According to PET-OMAD-S (machine-learned potential), TaNbTe5 (Pm, #6) (remark: without LO-TO splitting) has an ω_max(Γ) of 228 cm-1.
At the PBE0 level, Ge5Si (P3m1, #156) (at a pressure of 1.5 GPa) shows a computed energy band gap of 1.72 eV.
According to DFT (PBEsol), ordered AlP0.5As0.5 (R3m, #160) has an orientationally averaged effective hole mass (harmonic average) of 0.277 m0.
At the PET-OMat-S+D3(BJ) (machine-learned potential) level, ordered Sc0.75Ga0.25N (R-3m, #166) (+2.25% [11-20] uniaxial strain) shows a V/N of 10.9 Å^3/atom.
According to DFT (PBE), Bi2VAsO8 (I-4, #82) (+1.6% equibiaxial strain in (110)) (remark: doubtful) has a distance from vanadium to the closest atom in its first coordination shell of 1.730 Å and a largest V–ligand distance in the first coordination shell of 1.763 Å.
At the DFT (PBE) level, RuNbN2 (P4/mmm, #123) (at a pressure of 9 GPa) (remark: without LO-TO splitting) shows an ω_max(Γ) of 488 cm-1.
According to MACE-MPA-0 (machine-learned potential), AuAg3In2 (P-6m2) (+1.2% biaxial strain in the (0001) plane) has an E(ε) − E(0) of 2.303 meV per atom and a direction-averaged in-plane stress σip (positive for tension) of 1.510 GPa.
At the PET-OMat-S (machine-learned potential) level, BaTi2HfO6 (R3, #146) shows a Voigt–Reuss–Hill shear modulus of 53.10 GPa, a Young's modulus (Voigt–Reuss–Hill average) of 141.4 GPa, an elastic stiffness c11 of 249.1 GPa, an elastic stiffness c12 of 111.6 GPa, an elastic stiffness c13 of 91.53 GPa and an elastic stiffness c33 of 190.1 GPa.
At the DFT (r2SCAN) level, ordered KCl0.5Br0.5 (C2/m, #12) shows a V/N of 33.5 Å^3/atom.
At the r²SCAN+rVV10 level, Ge2Al2O5 (P-3m1, #164) (keeping the Ge2Ga2O5 lattice) shows an average distance from each atom to its closest neighbor of 2.090 Å and a ⟨d⟩ from the Al site to its 3 NNs of 1.868 Å.
At the DFT (PBE) level, AlTaO4 (I41md, #109) (+1.5% equibiaxial strain in (001)) shows an a-axis lattice constant of 6.632 Å, a lattice constant c of 5.908 Å, a density of 6.950 g/cc, an average distance from each atom to its closest neighbor of 1.923 Å, a distance from oxygen to the closest atom in its first coordination shell of 1.908 Å and a largest O–ligand distance in the first coordination shell of 2.053 Å. Experimentally, unstrained AlTaO4 (alumotantite, Pbcn) has a density of 7.47 g/cm³.
At the DFT (PBE) level, Sr3Ti2PbO9 (P4/mmm, #123) shows a formation enthalpy of -2.59 eV atom⁻¹.
According to MACE-MPA-0 (machine-learned potential), ordered Cd0.5Zn0.5O (P3m1, #156) (keeping the MgZnO2 lattice) (remark: without LO-TO splitting) has an ω_max(Γ) of 641 cm-1.
According to DFT (r2SCAN), Sr2TiSnO6 (P4/mmm, #123) (remark: doubtful: it includes the strain energy of another functional's geometry) has a formation enthalpy of -2.98 eV atom⁻¹.
At the DFT (r2SCAN) level, TaVSe5 (I4mm, #107) (at a pressure of 6 GPa) shows a DOS near EF (about ±0.2 eV) of 0.539 states/eV per atom.
According to DFT (PBE), SrAl2HfO6 (P4/mmm, #123) (at a pressure of 6 GPa) has an average electron effective mass of 0.57 m0.
At the DFT (r2SCAN) level, TaNbAsP (Pmm2) (remark: doubtful) shows a DOS near EF (about ±0.2 eV) of 0.094 states/eV per atom.
At the PBE0 level, CdZn5O6 (P3m1) (at 16 GPa) shows a computed energy band gap of 2.34 eV.
According to DFT (PBE), ZrSi2N4 (Pm, #6) (-2.4% [010] uniaxial strain) has a V/N of 12.2 Å^3/atom.
At the hybrid DFT (HSE06) level, GaCrO3 (R3c, #161) (keeping the InCrO3 lattice) shows a computed energy band gap of 3.71 eV.
At the GFN1-xTB (tight binding) level, Ga3AlP3Sb (P3m1, #156) (remark: without LO-TO splitting) shows an ω_max(Γ) of 442 cm-1.
At the SevenNet-0+D3(BJ) (machine-learned potential) level, Li8PbO6 (R-3) (-1.6% uniaxial strain along [0001]) shows an E(ε) − E(0) of 0.923 meV per atom and a uniaxial stress σ (positive in tension) of -2.019 GPa.
According to DFT (PBEsol), Ca3CdO4 (Cmmm, #65) (-1% [100] uniaxial strain) has an E(ε) − E(0) of 0.811 meV per atom and a uniaxial stress σ (positive in tension) of -1.753 GPa.
At the DFT (PBEsol) level, Ba2LaNbO6 (C2/m, #12) (-3.6% equibiaxial strain in (001)) shows a minimum optical phonon frequency ω_min at the Γ point (imaginary modes negative) of 99.88 cm-1.
According to MACE-MPA-0 (machine-learned potential), ordered W0.5Mo0.5Co3 (P-6m2, #187) (+2% [11-20] uniaxial strain) has an E(ε) − E(0) of 5.188 meV per atom and a uniaxial stress σ (positive in tension) of 6.982 GPa.
At the CHGNet 0.3.0 (machine-learned potential) level, ScTaPd6 (P4/mmm) (+3% uniaxial strain along [001]) shows an E(ε) − E(0) of 2.320 meV per atom and a uniaxial stress σ (positive in tension) of 1.627 GPa.
According to PBE+rVV10L, WTiO4 (Cmmm, #65) (+2% [010] uniaxial strain) has a DOS near EF (about ±0.2 eV) of 0.585 states/eV per atom.
At the PBE0 level, Y3AlN4 (P-43m, #215) shows a computed minimum vertical band gap of 2.420 eV.
According to WC, YScAl2N4 (C2/m) has a computed minimum vertical band gap of 1.611 eV.
At the DFT (PBE) level, LaRu3Si2 (P6/mmm, #191) (-1.6% equibiaxial strain in (0001)) shows a DOS near EF (about ±0.2 eV) of 1.036 states/eV per atom, an E(ε) − E(0) of 6.210 meV per atom and a direction-averaged in-plane stress σip (positive for tension) of -3.535 GPa.
According to LDA (VWN), HfSnS2Se2 (P3m1, #156) (-1.5% equibiaxial strain in (0001)) has a computed minimum vertical band gap of 1.117 eV.
According to DFT (r2SCAN), B2 YRh (Pm-3m, #221) has a V/N of 20.0 Å^3/atom. Experimentally, it has a volume of 19.77 Å³/atom (diffraction).